| formula | symmetry | system | functional | result | experimental value |
|---|---|---|---|---|---|
| ScInAlN3 | P3m1, No. 156 | ε_biax = +1% in the (0001) plane | PET-OMAD-S (machine-learned potential) | V/N 10.8 Å³ per atom | - |
| CoCuSi2 | Pmn21, No. 31 | - | MACE-MPA-0 (machine-learned potential) | ΔE_f -0.23 eV per atom | - |
| RbLaSn2S6 | P4/mmm, No. 123 | - | PBEsol | V/N 24.5 Å³ per atom | - |
| Mn2Co3Ni3 | P4mm, No. 99 | - | PBE | DOS near E_F (about ±0.2 eV) 1.404 states/eV per atom; spin polarization P close to the Fermi level 11.97 %; maximum spin magnetic moment on a single atom 2.797 μ_B | - |
| Li2InGaO4 | P-6m2, No. 187 | - | PBE | electron band mass 0.32 m_0 | - |
| PbRuO3 | Pm-3m, No. 221 | under 5 GPa pressure | PBE | a 3.946 Å; ρ 9.631 g/cc; average distance from each atom to its closest neighbor 2.136 Å; distance from ruthenium to the closest atom in its first coordination shell 1.973 Å; distance from Ru to its farthest first-shell neighbor 1.973 Å; volume change -2.858 % | - |
| Al6P3As2Sb | C2, No. 5 | +3.6% [010]/[001] shear strain | HSE06@PBE | computed minimum direct band gap 1.644 eV | - |
| Mo3Mn3IrPd | Pm, No. 6 | - | LDA | ρ 11.93 g/cc; average distance from each atom to its closest neighbor 2.513 Å; a 5.340 Å; cell parameter along the b axis 4.203 Å; cell length c 5.347 Å; interaxial angle β in the conventional cell 119.4 ° | - |
| perovskite SrCoO3 | - | -2.4% (001) biaxial strain, out-of-plane dimension fixed | optB88-vdW | magnetic moment per atom 0.50 μB/atom | unstrained SrCoO3 (cubic perovskite, Pm-3m): saturation moment per atom = 0.5 μB |
| rock-salt InN | Fm-3m, No. 225 | at the lattice parameters of ScN | LDA | computed minimum direct band gap 2.387 eV | unstrained InN (wurtzite, P63mc): band gap = 0.7 eV (298 K, approximate) |
| InAlN2 | P3m1 | -1.5% uniaxial strain along [0001] | PBEsol | V/N 12.8 Å³ per atom | - |
| Ba3WO6 | Fm-3m, No. 225 | - | PBEsol | ΔE_f -2.69 eV per atom | - |
| ScGaN2 | R-3m, No. 166 | -1.5% [11-20] uniaxial strain | SevenNet-l3i5 (machine-learned potential) | strain energy 1.550 meV atom⁻¹; uniaxial tensile stress (negative in compression) -3.262 GPa | - |
| Mg4TiSiO8 | F-43m, No. 216 | - | PBEsol+U | computed minimum direct band gap 4.872 eV | - |
| In4GaAlN6 | Cm | - | PET-MAD-S 1.6 (machine-learned potential) | incompressibility 156 GPa | - |
| Au2BiSbS4 | Cc, No. 9 | +0.5% [001] uniaxial strain | PBE | m_h* (harmonic average over directions) 0.669 m_0; strain energy 0.004 meV atom⁻¹; uniaxial tensile stress (negative in compression) 0.010 GPa | - |